At the HSE06 level, Ga2BiSb (space group P-4m2) (remark: doubtful: it includes the strain energy of another functional's geometry) shows an energy of mixing from GaSb and GaBi in the F-43m structure of 7.238 meV/atom.
According to HSE06+D3, hexagonal close-packed Ar (at 8 GPa) has a volume of 23.6 Å³ per atom.
At the SCAN+rVV10 level, AuAgO2 (space group Pmna) (remark: doubtful: it relaxed to a cell whose proportions differ from the given one's by over 8%) shows a calculated band gap of 0.52 eV.
According to PET-OMAD-S+D3(BJ) (machine-learned potential), SrMgPCl (space group P3m1) has a shear modulus (Hill average) of 21.32 GPa, a Young's modulus (Hill average) of 55.78 GPa, an elastic constant C11 of 91.46 GPa, an elastic constant C12 of 26.25 GPa, an elastic constant C13 of 31.04 GPa and an elastic constant C33 of 77.61 GPa.
According to PBEsol, TiSb2 (space group I4/mmm) has a resistivity from phonons at 300 K (in the basal plane) of 27.05 μΩ cm, a resistivity from phonons at 300 K (along c) of 32.11 μΩ cm, an electron-phonon coupling constant λ of 0.674 and an electrons' mean free path at 300 K of 4.399 nm.
At the PBEsol level, Sr2MgGa7 (space group C222) (remark: doubtful: the cell and its end members may not have kept one structure) shows an energy of mixing from SrGa4 and SrMg4 in the I4/mmm structure of -39.26 meV/atom.
According to HISS+SOC, Ba2GaSbO6 (space group Fm-3m) has a volume of 12.8 Å³ per atom.
At the r2SCAN level, Mg2SiO4 (space group Fd-3m) (uniaxial [111] strain of -1.5%) (remark: without LO-TO splitting) shows a highest zone-center phonon frequency of 846 cm⁻¹. In experiments on unstrained Mg2SiO4 (spinel, Fd-3m), the highest zone-centre phonon is 837 cm⁻¹ (powder, micro-Raman).
At the HSE06 level, Na2CuSbS4 (space group I-42m) shows a formation energy of -0.63 eV per atom.
At the r2SCAN level, NiCu7 (space group Fm-3m) shows a density of states within about 0.2 eV of the Fermi level of 0.315 states/eV per atom.
According to LDA, WC-type NbN (space group P-6m2) (shear strain of +3.6% between the [11-20] and [0001] directions) (remark: without LO-TO splitting) has a highest zone-center phonon frequency of 590 cm⁻¹.
At the MS0 level, FrInSe2 (space group R-3m) shows a formation energy of -0.83 eV per atom.
At the TPSS level, ordered InAs0.25Sb0.75 (space group R3m) shows a calculated band gap of 0.00 eV.
According to PBEsol, AgInSn (space group Pmc21) has an electron-phonon coupling constant λ of 0.717 and an electrons' mean free path at 300 K of 6.756 nm.
According to HSEsol+SOC, MoPtAl2 (space group P4/mmm) (-2% biaxial strain in the (001) plane) has a density of states within about 0.2 eV of the Fermi level of 0.373 states/eV per atom, a mean Fermi velocity of 3.533 10⁵ m/s, an energy relative to the unstrained cell of 13.74 meV/atom and a mean in-plane stress, positive in tension of -7.812 GPa.
At the HSE06 level, LaYSc2Sb2 (space group Imma) shows a formation energy of -1.02 eV per atom.
According to r2SCAN, Sb4AlP4As (space group I-4m2) (lattice fixed to that of In4AlP4As) has a mean distance to the nearest neighbour of 2.503 Å and a mean distance from the Sb site to its 4 nearest neighbours of 2.605 Å.
According to PBEsol, ordered In0.5Ga0.5As0.5Sb0.5 (space group P4mm) (+1.5% (001) biaxial strain) has a resistivity times mean free path, ρλ (in the basal plane) of 11.16 10⁻¹⁶ Ω m², a resistivity times mean free path, ρλ (along c) of 49.71 10⁻¹⁶ Ω m², an energy relative to the unstrained cell of 3.030 meV/atom and a mean in-plane stress, positive in tension of 1.318 GPa.
At the r²SCAN+D3(BJ) level, Nb2O5 (space group Pmmn) shows a calculated smallest direct gap of 3.430 eV. Experimentally, Nb2O5 (orthorhombic, Pbam) has a band gap of 3.5 eV.
At the HISS+SOC level, TiAl4 (space group I4/m) shows a volume of 15.9 Å³ per atom.
At the r2SCAN level, Cu2SnS3 (space group Imm2) (at 12 GPa) shows a lattice constant a of 3.734 Å, a lattice constant b of 11.05 Å, a lattice constant c of 5.154 Å, a density of 5.340 g/cm³, a mean distance to the nearest neighbour of 2.223 Å and a shortest distance from Cu to its first shell of neighbours of 2.194 Å. Measurements on Cu2SnS3 (cubic, F-43m) at ambient pressure find a density of 4.69 g/cm³ (X-ray density from lattice parameters).
At the MACE-MPA-0 (machine-learned potential) level, MnCoPtNi (space group Pmmm) (-0.75% (001) biaxial strain) shows a volume of 12.8 Å³ per atom.
According to MACE-MPA-0 (machine-learned potential), TiRu2RhAl2 (space group Cmmm) (uniaxial [010] strain of +2.4%) (remark: without LO-TO splitting) has a highest zone-center phonon frequency of 315 cm⁻¹.
At the PBEsol level, LaAlGa2 (space group P-3m1) shows a density of 5.608 g/cm³, a mean distance to the nearest neighbour of 2.669 Å, a lattice constant a of 4.286 Å, a lattice constant c of 11.37 Å and a mean distance from the Ga site to its first shell of neighbours of 2.541 Å.